At the DFT-r2SCAN level, a (11-20) slab of Al2AsBi (No. 160) (8.4 Å thin film) shows an electron affinity of 3.99 eV. At the DFT-r2SCAN level, lead substituting for zirconium (PbZr) (site 2 of 3) in HfZr5N6 (No. 2) (substituted fraction x = 1/10) shows a density of states within about 0.4 eV of the Fermi level of 0.296 states/eV per atom. According to DFT-PBE, a neutral barium self-interstitial (Ba_i) in Ba2IrO4 (No. 139) (35-atom simulation cell) (remark: doubtful) has a density of states within about 0.4 eV of the Fermi level of 0.328 states/eV per atom. At the DFT-r2SCAN level, Br substituting for S (site 2 of 4) in Mo3VS8 (P-6m2) (12.5% Br) (remark: doubtful) shows a density of states within about 0.4 eV of the Fermi level of 0.082 states/eV per atom. At the DFT-PBEsol level, aluminum substituting for germanium (AlGe) (site 1 of 8) in Ge4Si (No. 8) (substituted fraction x = 1/24) (remark: doubtful: it includes the strain energy of another functional's geometry) shows a substitution energy of 0.39 eV. Experiment gives bulk GaAs (cubic, F-43m) a band gap of 1.42 eV (direct). According to PBE+D3, a (11-20) slab of 2H-GaAs (8.0 Å thin film) has a theoretical smallest direct gap of 1.582 eV. At the DFT-r2SCAN level, oxygen substituting for nitrogen (ON) (next to 1 Hf, 3 Nb and 2 Ta) in HfTaNb4N6 (No. 6) (substituted fraction x = 1/12) shows a lattice constant a of 2.991 Å, a lattice constant b of 5.602 Å, a lattice constant c of 7.898 Å, a mean distance from the doped site to its 6 nearest neighbours of 2.261 Å and a change in volume per atom of 0.331 %. According to rigid-ion Morse (force field), MgZn4O5 (No. 12) has a volume of 9.1 Å³ per atom. According to DFT-PBE, a (100) slab of rutile GeO2 (15.6 Å thin film) has a mean distance to the nearest neighbour of 1.882 Å, a distance between the film's outermost nuclei of 15.41 Å and a shortest distance between two atoms of 1.836 Å. According to vdW-DF-cx, neutral indium on the aluminum site (InAl) (site 1 of 2) in In2GaAl2P5 (No. 8) (30-atom cell, μi = μi(pure element)) (remark: doubtful: it includes the strain energy of another functional's geometry) has a formation energy of 0.87 eV. According to TPSS, an isolated sheet of Hf2Zr2Se3S5 (remark: doubtful: it includes the strain energy of another functional's geometry) has an energy of mixing from HfZrSe4 and HfZrS4 as such sheets of 1.821 meV/atom. At the DFT-PBE level, Ca substituting for Y in YCoGa5 (P4/mmm) (1 in 4) shows a lattice constant a of 4.235 Å, a lattice constant c of 6.837 Å, a mean distance from the doped site to its 12 nearest neighbours of 2.996 Å and a change in volume per atom of 0.426 %. At the DFT (LDA) level, a neutral Tl vacancy (next to 1 Al, 9 Mg and 2 Tl) in Mg17Tl6Al6 (C2) (29-atom cell) shows a density of states within about 0.4 eV of the Fermi level of 0.374 states/eV per atom. At the MEAM (force field) level, MnNi4 (No. 139) shows a lowest optical phonon at the zone centre (negative if imaginary) of 124.6 cm⁻¹. According to DFT-PBE, palladium substituting for ruthenium (PdRu) in RuCu2Al6 (No. 164) (substituted fraction x = 1/4) has a substitution energy of -1.10 eV. According to DFT-r2SCAN, zinc substituting for aluminum (ZnAl) in Zr6AlSn (No. 200) (substituted fraction x = 1/4) has a density of states within about 0.4 eV of the Fermi level of 1.113 states/eV per atom. At the DFT-PBEsol level, the (11-20) surface of CuPt-ordered InAlP2 (R3m) (4.0 Å film) shows an ionization potential of 5.78 eV. According to DFT-PBE, arsenic substituting for sulfur (AsS) (next to 3 Hf) in HfZrS2Se2 (No. 156) (substituted fraction x = 1/8) (remark: doubtful) has a net spin moment of the cell of 0.002 μB and a largest spin moment on one atom of 0.000 μB. In experiments on Sc2Pt3Si2 (Pbam), the volume is 15.87 Å³/atom (298 K, diffraction). At the DFT-PBEsol level, Sc2Pt3Si2 (No. 55) shows a volume of 15.8 Å³ per atom. According to DFT-PBE, a (010) slab of Ge2N2O (No. 36) (8.7 Å thin film) (remark: doubtful: it includes the strain energy of another functional's geometry) has a surface energy of 1.43 J/m². At the vdW-DF level, a neutral oxygen-site vacancy (VO) (3-fold site) in InMnO3 (No. 194) (30-atom simulation cell) (remark: not the ground state) shows a density of states within about 0.4 eV of the Fermi level of 0.184 states/eV per atom, a spin polarisation near the Fermi level of 7.37 %, a net spin moment of the cell of 23.27 μB and a largest spin moment on one atom of 3.664 μB. At the PET-MAD-S 1.6 (machine-learned potential) level, neutral phosphorus on the gallium site (PGa) (next to 2 N and 2 P) in Ga3Al3NP5 (No. 8) (36-atom cell, μi = μi(pure element)) shows a formation energy of 1.77 eV. At the DFT-PBEsol level, InAlO3 (No. 146) shows a lattice constant a of 5.254 Å, a lattice constant c of 13.63 Å, a density of 5.803 g/cm³, a mean distance to the nearest neighbour of 1.956 Å and a mean distance from Al to its 6 nearest neighbours of 1.945 Å. At the DFT-PBE level, Ni4MnAl3 (No. 229) (remark: not the ground state; doubtful: it includes the strain energy of another functional's geometry) shows an energy of mixing from NiAl and NiMn in the Pm-3m structure of -9.910 meV/atom.